Calculated properties

HfTaC2 (P4/nmm) was studied in PET-OMat-S (machine-learned potential), where its volume equals 12 A^3/atom.
Within PBEsol, cubic tantalum monocarbide is found to have a volume of 11 A^3/atom. Experimentally, it has a volume of 11.04 Å³/atom (diffraction).
In3Ga3PAs5 (R3) was studied in PBEsol, where its volume equals 25 A^3/atom.
Within SevenNet-0 (machine-learned potential), Fe6BGe2 (P-62m) is found to have a volume of 11 A^3/atom.
Within EAM (force field), Co2PdPtNi5 (Cm) is found to have a volume of 12 A^3/atom.
CaCdI4 (C2/m) was studied in r2SCAN+D3(BJ), where its volume equals 38 A^3/atom.
Ni5AuIn2 (I4/mmm) was studied in PBEsol, where its volume equals 13 A^3/atom.
Within PBEsol, Cs4CrSe4 (I-42m) is found to have a volume of 39 A^3/atom.
Mg2Sc4SnSi3 (Amm2) was studied in PET-OMat-S (machine-learned potential), where its volume equals 20 A^3/atom.
RbCsAu4AsP (F222) was studied in r²SCAN, where its volume equals 34 A^3/atom.
Co10CuNi (Cm) was studied in EAM (force field), where its volume equals 11 A^3/atom.
Within PBEsol, SrAuBi (P6_3mc) is found to have a volume of 28 A^3/atom. As measured, SrAuBi (P63/mmc) has a volume of 28.80 Å³/atom (diffraction).
Within PET-OMat-S (machine-learned potential), Pt4MgGa5 (Cm) is found to have a volume of 17 A^3/atom.
SrAgCrTe3 (P2_1/m) was studied in r²SCAN, where its volume equals 28 A^3/atom.
Ti2SiN (R-3m) was studied in HISS, where its volume equals 12 A^3/atom.
CaZn2Al2 (I4/mmm) was studied in LDA, where its volume equals 18 A^3/atom.